DFT results

The Ba(Sr) defect (9-fold site) in In1 Ir2 Si1 Sr2 [P4mm, tetragonal] (1 of 8 replaced) was studied in DFT (LDA), where its D(E) averaged from about 0.4 eV below to about 0.4 eV above EF equals 0.465 states/eV per atom.
Within DFT-PBEsol, Co1 In3 Pd12 [P4/mmm, tetragonal] is found to have a D(E) averaged from about 0.4 eV below to about 0.4 eV above EF of 0.912 states/eV per atom, a spin polarization around the Fermi energy of -18.99 % and a max. atomic spin moment ms of 2.049 Bohr magnetons.
The C(B) defect (4-fold site) in B3 H8 K1 [P21/m, monoclinic] (1 of 12 replaced) was studied in DFT-PBEsol, where its net spin magnetization integrated over the cell equals 0.999 Bohr magnetons and its max. atomic spin moment ms equals 0.250 Bohr magnetons.
ThCr2Si2-type SmCo2Si2(101) surface (3.6 Å thin film) was studied in DFT-PBEsol (remark: doubtful), where its magnetic moment per atom equals 1.13 Bohr magnetons per atom.
Within HISS, Pb1 S2 [Pnnm, orthorhombic] is found to have a calculated minimum direct band gap of 1.946 eV.
Ba3 Hg1 Mg3 N3 Sr3 Zn2 [Pmmm, orthorhombic] was studied in DFT-PBEsol, where its calculated density equals 4.952 g/cm^3, its average nearest-neighbor distance ⟨dNN⟩ equals 2.612 Å, its lattice constant a equals 4.135 Å, its lattice constant b equals 5.462 Å, its c-axis length equals 16.65 Å and its average distance between Zn and its 8 nearest neighbours equals 3.457 Å.
The Na(Pb) defect (site 5 of 5) in Pb5 Se2 Sn2 Te5 [Cm, monoclinic] (1 of 15 replaced) was studied in DFT (LDA) (remark: doubtful: it includes the strain energy of another functional's geometry), where its ΔE_sub equals -0.74 eV.
Within DFT-HSE06, Ca1 Ge1 O3(11-20) surface [R-3, rhombohedral] (10.3 Å thin film) is found to have an electron affinity (EA) of 2.43 eV.
As substituting for O (next to 1 Sn) in Ruddlesden-Popper Ba2SnO4 [I4/mmm] (1 in 20) was studied in r2SCAN+D3(BJ), where its net spin magnetization integrated over the cell equals 1 Bohr magnetons and its max. atomic spin moment ms equals 0.353 Bohr magnetons.
A (110) slab of Al5 Ni1 Rh2 Ru2 (approximately 8 Å thick, with Cu on the outermost Ru sites) was studied in DFT-PBEsol, where its E_vac − EF equals 4.86 eV.
Within PET-OMat-S (machine-learned potential), Al2 Rh3 W1 [P4/mmm, tetragonal] is found to have a volume per atom of 13.9 Å3/atom.
The Al(Sc)^{0} defect (site 1 of 4) in Al2 Sc9 Zr1 [P4/mmm, tetragonal] (simulation box of 24 atoms) was studied in SCAN+rVV10, where its D(E) averaged from about 0.4 eV below to about 0.4 eV above EF equals 1.199 states/eV per atom.
Within DFT-PBEsol, Ga1 Nb4 Sb2 [I4/mcm, tetragonal] is found to have an E_f of -0.37 eV atom⁻¹.
Within r2SCAN+SOC, Ge substituting for Ga in Ti4GaC2S [P-6m2] (1 in 4) is found to have a D(E) averaged from about 0.4 eV below to about 0.4 eV above EF of 0.314 states/eV per atom.
Within DFT-PBEsol, Br6 Cs1 Pb1 Tl1 [P312, trigonal] is found to have a Voigt–Reuss–Hill shear modulus of 2.79 GPa, a VRH Young's modulus of 7.66 GPa, a second-order elastic constant C11 of 18.21 GPa, a second-order elastic constant C12 of 13.00 GPa and a second-order elastic constant C13 of 7.92 GPa.
The I(Se) defect (site 3 of 3) in a sheet of Pt1 Se3 Te1 V1 (with 5.56% iodine) was studied in DFT-HSE06, where its net spin magnetization integrated over the cell equals 5.017 Bohr magnetons and its max. atomic spin moment ms equals 1.409 Bohr magnetons.
Within DFT-r2SCAN, the Zr(Hf) defect in Hf1 Sb2 [P4/nmm, tetragonal] (1 of 8 replaced) is found to have a D(E) averaged from about 0.4 eV below to about 0.4 eV above EF of 0.326 states/eV per atom.
Within DFT-r2SCAN, monoclinic Pt3Si(010) surface (7.8 Å thin film) is found to have an E_vac − EF of 5.12 eV.
Within MS1, Ti substituting for V in Ni3V2O8 [Cmce] (1 in 4) is found to have a calculated largest spacing between adjacent energy levels near the Fermi level of 1.149 eV and a calculated energy gap between occupied and unoccupied states of 0.000 eV. In the lab, undoped Ni3V2O8 (Kagome staircase, Cmce) shows a band gap of 2.29 eV (single crystal, 300 K, optical absorption).
Within DFT-r2SCAN, the Cr(Nb) defect in rock-salt NbC (1 of 16 replaced) (remark: doubtful) is found to have a ΔE_sub of 1.88 eV.
Within DFT-HSE06, Ag1 Mn1 Se4 Sn1 Zn1 [C2, monoclinic] is found to have a calculated band gap of 0.00 eV.
A free-standing 2D crystal of Se10 Sn1 Zr4 was studied in mBEEF, where its electron affinity (EA) equals 5.53 eV.
The Va(Te)^{0} defect (next to 3 Cd and 1 Hg) in Cd5 Hg1 Se4 Te2 [Cm, monoclinic] (36-atom cell, chemical potentials of the pure elements) was studied in DFT-r2SCAN, where its defect formation energy equals 1.79 eV.
Within DFT-r2SCAN, Cd4 S4 Se1 Zn1 [P1, triclinic] is found to have an absorption edge at α = 10 μm⁻¹ of 3.173 eV, a reflectivity at 589 nm of 19.71 %, a refractive index at 589 nm of 2.579, an absorption index k at 589 nm of 0.199, a refractive index at 193 nm of 2.229 and an absorption index k at 193 nm of 1.799.
Within DFT-r2SCAN, a neutral O vacancy in K3NiO2 [P41212] (24-atom cell) is found to have a net spin magnetization integrated over the cell of 4 Bohr magnetons and a max. atomic spin moment ms of 0.843 Bohr magnetons.
Within DFT-HSE06, Br3 Hg1 Rb1(110) surface [C2/m, monoclinic] (8.3 Å thin film) is found to have an electron affinity (EA) of 3.69 eV.
Cd5 S2 Se3(100) surface [I-4m2, tetragonal] (8.5 Å thin film) was studied in DFT-r2SCAN, where its calculated minimum direct band gap equals 1.836 eV.
Ag1 In1(100) surface [P21/m, monoclinic] (13.0 Å thin film) was studied in DFT-HSE06, where its calculated band gap equals 0.00 eV.
Within DFT-r2SCAN, the (10-11) surface of MgBe2N2 [P-3m1] (13.6 Å film) is found to have a γ_surf of 1.22 J/m².
The Zr(i)^{0} defect in Hf2 S4 Se2 Zr1 [P-3m1, trigonal] (36-atom cell, chemical potentials of the pure elements) was studied in PET-OMat-S+D3(BJ) (machine-learned potential), where its defect formation energy equals -2.07 eV.
The Va(Ta)^{0} defect (6-fold site) in K1 O3 Ta1 [C2/c, monoclinic] (40-atom cell, chemical potentials of the pure elements) was studied in DFT-HSE06 (remark: doubtful: it includes the strain energy of another functional's geometry), where its defect formation energy equals 13.19 eV.
A (0001) film of CrAl3 (about 9 Å thick, with In for the outermost Al) was studied in PBEsol+SOC, where its magnetic moment per atom equals 0.48 Bohr magnetons per atom.